{"formula": "orthorhombic LaScPtNiZn4", "sg": "Amm2", "xc": "PET-OMat-S (machine-learned potential)", "mean atomic volume [Å³/atom]": 18.2}
{"formula": "tetragonal AlB4N5", "sg": "I-4", "case": "[001] axis strained uniaxially by -1.5%", "xc": "GFN1-xTB (tight binding)", "mean atomic volume [Å³/atom]": 6.8}
{"formula": "monoclinic KBiSSe", "sg": "Cm", "xc": "r²SCAN", "mean atomic volume [Å³/atom]": 29.0}
{"formula": "ZrTa3Pt2Ge4", "sg": "Cm", "case": "+0.5% uniaxial strain along [001]", "xc": "HSE", "mean atomic volume [Å³/atom]": 16.7}
{"formula": "MnFe4Co4Ni", "sg": "P4mm", "xc": "GGA-PBEsol", "mean atomic volume [Å³/atom]": 10.5}
{"formula": "Zr4InGa", "sg": "C2/m", "xc": "r²SCAN", "mean atomic volume [Å³/atom]": 21.4}
{"formula": "orthorhombic LaSO", "sg": "Cmce", "xc": "vdW-DF3-opt2", "mean atomic volume [Å³/atom]": 19.3, "experimental value": "volume = 19.43 Å³/atom (diffraction)"}
{"formula": "tetragonal Nb4FeCu3", "sg": "P4/mmm", "xc": "r²SCAN", "mean atomic volume [Å³/atom]": 14.7}
{"formula": "Au2Cr2O7", "sg": "C2/m", "xc": "r²SCAN", "mean atomic volume [Å³/atom]": 14.9}
{"formula": "TaCo", "sg": "Immm", "xc": "HISS", "mean atomic volume [Å³/atom]": 13.9}
{"formula": "hexagonal BaNi2Ge", "sg": "P63/mmc", "xc": "r²SCAN", "mean atomic volume [Å³/atom]": 20.5}
{"formula": "Cs3RbGa4H4", "sg": "Pm", "xc": "SevenNet-0 (machine-learned potential)", "mean atomic volume [Å³/atom]": 37.3}
{"formula": "sphalerite ZnTe", "xc": "HSE", "mean atomic volume [Å³/atom]": 29.0, "experimental value": "volume = 28.22 Å³/atom (diffraction)"}
{"formula": "hexagonal Mn5Si3", "sg": "P63/mcm", "case": "(0001) plane strained biaxially by -0.5%", "xc": "GGA-PBEsol", "mean atomic volume [Å³/atom]": 10.8, "experimental value": "unstrained Mn5Si3 (P63/mcm): volume = 12.44 Å³/atom (diffraction)"}
{"formula": "cubic CmPt2", "sg": "Fd-3m", "case": "[111] axis strained uniaxially by -0.5%", "xc": "GGA-PBEsol", "mean atomic volume [Å³/atom]": 18.5}
{"formula": "orthorhombic PtNO2F6", "sg": "Cmmm", "xc": "rev-vdW-DF2", "mean atomic volume [Å³/atom]": 12.9}